Computed values

Sn5Li2 in #127 by r2SCAN → formation energy per atom -0.15 eV/atom
Sn7Pd3Sb2 in #156 by PBE → formation energy per atom -0.26 eV/atom
inverse perovskite AlSc3C by PBE → formation energy per atom -0.60 eV/atom
Fe3Li3Sb2O12 in #1 by r2SCAN → formation energy per atom -1.70 eV/atom
SnMgBaS4 in #82 by PBE → formation energy per atom -1.21 eV/atom
AlCuPt in #164 by r2SCAN → formation energy per atom -0.68 eV/atom
La2NiSnO6 in P21/c by r2SCAN → formation energy per atom -2.70 eV/atom
Mo3Sn2O8 in #8 by r2SCAN+rVV10 → formation energy per atom -1.89 eV/atom
V2AsCl in R-3m by r2SCAN → formation energy per atom -0.68 eV/atom
α-AlPO4 by PBE → formation energy per atom -2.62 eV/atom; vs experiment: formation enthalpy = -1734 kJ/mol, or -2.995 eV/atom (298.15 K, HF solution calorimetry of Juza et al.)
ScCu2O4 in #131 by r2SCAN → formation energy per atom -1.60 eV/atom
NiBaF6 in #166 by r2SCAN+U → formation energy per atom -2.69 eV/atom